ordered Zr₀.₅Ti₀.₅O₂ (space group I4̄m2, #119), (100) surface plane, film thickness 7.8 Å
functional: HSE06
calculated band gap Eg: 4.7 eV
observed: bulk Zr0.5Ti0.5O2 (alloy, Pbcn): band gap 3.65 eV (diffuse reflectance at room temperature)

pyrite-type RuS2 (space group Pa-3), (001) surface, 11.2 Å film
functional: HSE06
calculated band gap Eg: 1.9 eV
observed: bulk RuS2 (Pa-3): band gap 1.22 eV (single crystal, optical absorption)

Sn3Ge2Si (space group P3m1), (11-20) surface, 8.6 Å film, hydrogen-capped
functional: PBE
calculated band gap Eg: 0.7 eV

TiW₃Te₆S₂, 2D sheet
functional: HSE06
calculated band gap Eg: 0.0 eV

calcium vanadium arsenide (CaV₂As₂) (space group P3̄m1, #164), (112̄0) surface plane, film thickness 3.9 Å
functional: PBEsol
remark: doubtful: the gap is so narrow that the bands may be crossed or inverted
calculated band gap Eg: 0.0 eV

barium strontium hafnium oxide (BaSrHf₂O₆) (space group P4/mmm, #123)
functional: PBEsol
calculated band gap Eg: 3.6 eV

cubic diamond (C)
functional: PBEsol
calculated band gap Eg: 4.0 eV
observed: band gap 5.47 eV (diamond, undoped)

gallium selenide (GaSe) (space group P6̄m2, #187), 2D sheet, 2-layer stack
functional: HSE06@PBE
calculated band gap Eg: 2.2 eV
observed: GaSe (monolayer, P-6m2): band gap 3.5 eV (monolayer, film, scanning tunnelling spectroscopy)